First-principles data

DFT (PBE) run on cubic GeFe2O4 [Fd-3m], pressure: 12 GPa finished: V/N = 10.2 Å³/atom [observed: GeFe2O4 (Fd-3m) at ambient pressure: volume = 10.63 Å³/atom (diffraction)]
PBE+U run on monoclinic Ru2CoP2O10 [P21/c] finished: heat of formation = -1.96 eV/atom
DFT (PBE) run on CsRbSn2Cl6 [P4/mmm] finished: calculated min. direct gap = 1.005 eV
r2SCAN+D3(BJ) run on trigonal Bi2Lu2AsCl [P3m1], pressure: 3 GPa finished: V/N = 26.2 Å³/atom
HSE06+D3(BJ) run on CuAsBr4 [C2/m] finished: calculated min. direct gap = 1.486 eV
DFT (PBE) run on Ga [Cmce], at 2 GPa finished: V/N = 19.5 Å³/atom [observed: Ga (Cmce) at ambient pressure: volume = 19.47 Å³/atom (diffraction)]
DFT (PBEsol) run on hexagonal ordered Pd2Ge0.5Si0.5 [P-6m2], pressure: 3 GPa finished: electronic DOS in a window of about ±0.2 eV centered on the Fermi energy = 0.500 states/eV per atom
PET-MAD-S 1.6 (machine-learned potential) run on tetragonal rubidium tin lead iodide (Rb2SnPbI6) [P4/mmm] (remark: without LO-TO splitting) finished: highest-frequency Γ mode without LO–TO splitting = 126 1/cm